Simulation summary

Compound  Symmetry  System  Theory  Remark  Highest phonon wavenumber at q = 0 (without LO–TO splitting) [cm⁻¹]  measured
As1 Cd1 Na1 O4  I-4  same cell size and shape as NaZnAsO4  PBEsol  without LO-TO splitting  792  -
SC16 GaAs  Pa-3  -  WC  without LO-TO splitting  248  GaAs (F-43m): highest zone-centre phonon = 267.5 cm⁻¹ (zone-centre TO phonon)
As2 O2 Se1  I4/mmm  -  BEEF-vdW  without LO-TO splitting  421  -
Sn3TeSe8  R-3m  +0.75% shear strain between [11-20] and [0001]  r²SCAN+D3(BJ)  without LO-TO splitting  249  -